Simulation summary

W$_{3}$As$_{2}$O$_{12}$ in P2$_{1}$/c by HSE → ε$_{∞}$ 3.51, minimum optical phonon frequency at q = 0 32 cm⁻¹, highest Γ-point phonon frequency including LO–TO splitting 1056 cm⁻¹
Ba$_{2}$CuO$_{2}$Cl in R$\bar{3}$m by HSE → ε$_{∞}$ 3.23, minimum optical phonon frequency at q = 0 44 cm⁻¹, highest Γ-point phonon frequency including LO–TO splitting 675 cm⁻¹
lanthanum lutetium oxide in Pnma by HSE → ε$_{∞}$ 4.06, minimum optical phonon frequency at q = 0 75 cm⁻¹, highest Γ-point phonon frequency including LO–TO splitting 632 cm⁻¹
pyrochlore LHO in Fd$\bar{3}$m by HSEsol → ε$_{∞}$ 4.11, minimum optical phonon frequency at q = 0 55 cm⁻¹, highest Γ-point phonon frequency including LO–TO splitting 775 cm⁻¹
calcium carbodiimide in R$\bar{3}$m by r2SCANh → ε$_{∞}$ 3.11, minimum optical phonon frequency at q = 0 250 cm⁻¹, highest Γ-point phonon frequency including LO–TO splitting 2249 cm⁻¹
V$_{3}$O$_{7}$(OH) in P2$_{1}$/m by r²SCAN → ε$_{∞}$ 4.83
FeSi-type ruthenium monosilicide in P2$_{1}$3 by r2SCAN0 → ε$_{∞}$ 17.35, minimum optical phonon frequency at q = 0 182 cm⁻¹, highest Γ-point phonon frequency including LO–TO splitting 521 cm⁻¹
MgHgSi$_{2}$P$_{4}$ in I$\bar{4}$ by r2SCANh → ε$_{∞}$ 9.15, minimum optical phonon frequency at q = 0 72 cm⁻¹, highest Γ-point phonon frequency including LO–TO splitting 517 cm⁻¹
CaHfBr$_{6}$ in P$\bar{3}$1m by PBE0 → ε$_{∞}$ 2.52, minimum optical phonon frequency at q = 0 8 cm⁻¹, highest Γ-point phonon frequency including LO–TO splitting 269 cm⁻¹
VSb2O5 in Pnma by PBEsol+U, on the structure from r2SCAN+U → ε$_{∞}$ 4.95
ordered ZnTe$_{0.75}$S$_{0.25}$ in Pmn2$_{1}$ by HSEsol → ε$_{∞}$ 6.89, minimum optical phonon frequency at q = 0 46 cm⁻¹, highest Γ-point phonon frequency including LO–TO splitting 318 cm⁻¹
Ga2Te3 in Cc by r2SCANh → ε$_{∞}$ 8.81, minimum optical phonon frequency at q = 0 41 cm⁻¹, highest Γ-point phonon frequency including LO–TO splitting 245 cm⁻¹
CaGa2S4 in Cccm by r²SCAN → ε$_{∞}$ 5.17, minimum optical phonon frequency at q = 0 58 cm⁻¹, highest Γ-point phonon frequency including LO–TO splitting 413 cm⁻¹, average polar-mode frequency ⟨ω⟩ 150 cm⁻¹
MgZn4S5 in P3m1 by HSE → ε$_{∞}$ 4.80, minimum optical phonon frequency at q = 0 26 cm⁻¹, highest Γ-point phonon frequency including LO–TO splitting 417 cm⁻¹
GaTiF$_{6}$ in P$\bar{1}$ by HSE06, on the structure from r2SCAN+U → ε$_{∞}$ 2.23
SiTeS in P21/c by r²SCAN → ε$_{∞}$ 5.71
Ag2MoO4 in Fd-3m by r²SCAN → ε$_{∞}$ 4.81, minimum optical phonon frequency at q = 0 58 cm⁻¹, highest Γ-point phonon frequency including LO–TO splitting 863 cm⁻¹
ScInTe3 in R3m by r²SCAN → ε$_{∞}$ 9.72
sodium triniobate in P2$_{1}$/c by HSE → ε$_{∞}$ 4.51, minimum optical phonon frequency at q = 0 57 cm⁻¹, highest Γ-point phonon frequency including LO–TO splitting 941 cm⁻¹
Cu$_{2}$MnSiS$_{4}$ in Pmn2$_{1}$ by PBEsol+U, on the structure from r2SCAN → ε$_{∞}$ 7.40
CaCdO2 in P4/mmm by r2SCAN0 → ε$_{∞}$ 3.98, minimum optical phonon frequency at q = 0 143 cm⁻¹, highest Γ-point phonon frequency including LO–TO splitting 556 cm⁻¹
palmierite-type barium orthovanadate by r2SCANh → ε$_{∞}$ 3.55, minimum optical phonon frequency at q = 0 43 cm⁻¹, highest Γ-point phonon frequency including LO–TO splitting 953 cm⁻¹
Zn3BeS4 in I-42m by r²SCAN → ε$_{∞}$ 5.33, minimum optical phonon frequency at q = 0 105 cm⁻¹, highest Γ-point phonon frequency including LO–TO splitting 548 cm⁻¹, average polar-mode frequency ⟨ω⟩ 276 cm⁻¹
Mg$_{2}$Zn$_{2}$TeSe$_{3}$ in C2 by HSEsol → ε$_{∞}$ 5.38, minimum optical phonon frequency at q = 0 69 cm⁻¹, highest Γ-point phonon frequency including LO–TO splitting 319 cm⁻¹
CaFeSi2O6 in C2/c by HSE06, on the structure from r2SCAN+U → ε$_{∞}$ 3.00
CaFeO2 in P-421m by HSE06, on the structure from r2SCAN → ε$_{∞}$ 4.72
Sr4Nb2O9 in P-3c1 by r²SCAN → ε$_{∞}$ 3.72, minimum optical phonon frequency at q = 0 57 cm⁻¹, highest Γ-point phonon frequency including LO–TO splitting 743 cm⁻¹
Li2O in Fm-3m by r2SCANh → ε$_{∞}$ 2.68, minimum optical phonon frequency at q = 0 466 cm⁻¹, highest Γ-point phonon frequency including LO–TO splitting 746 cm⁻¹ [experiment: electronic permittivity = 2.68 (infrared reflectivity)]
ZnHfO3 in R-3 by PBE0 → ε$_{∞}$ 4.04, minimum optical phonon frequency at q = 0 108 cm⁻¹, highest Γ-point phonon frequency including LO–TO splitting 681 cm⁻¹
ScNb$_{2}$O$_{6}$ in P4$_{2}$/mnm by PBEsol+U → ε$_{∞}$ 5.91, minimum optical phonon frequency at q = 0 90 cm⁻¹, highest Γ-point phonon frequency including LO–TO splitting 790 cm⁻¹
InAl3As4 in P-43m by HSEsol → ε$_{∞}$ 8.84, minimum optical phonon frequency at q = 0 74 cm⁻¹, highest Γ-point phonon frequency including LO–TO splitting 391 cm⁻¹
zirconium(IV) silicate in I4$_{1}$/amd by PBE0 → ε$_{∞}$ 3.66, minimum optical phonon frequency at q = 0 146 cm⁻¹, highest Γ-point phonon frequency including LO–TO splitting 1111 cm⁻¹ [experiment: electronic permittivity = 3.84 (zircon, above 10^12 Hz)]